Computed values

According to DFT (LDA), A15 AuZr₃ has a density of states within about 0.2 eV of the Fermi level of 1.063 states/eV per atom. Measurements on unstrained Ni0.5Pt0.5 (alloy, Fm-3m) find an ordered moment of 0.28 μB (for Ni, magnetic diffuse neutron scattering). At the DFT (PBEsol) level, NiPt (#166) (ε_biax = +0.5% in the (112̄0) plane) shows a density of states within about 0.2 eV of the Fermi level of 1.485 states/eV per atom, a mean Fermi velocity of 3.324 10⁵ m/s, a spin polarisation near the Fermi level of -64.44 %, a largest spin moment on one atom of 0.770 μB, an energy relative to the unstrained cell of 0.908 meV/atom and a mean in-plane stress, positive in tension of 2.166 GPa.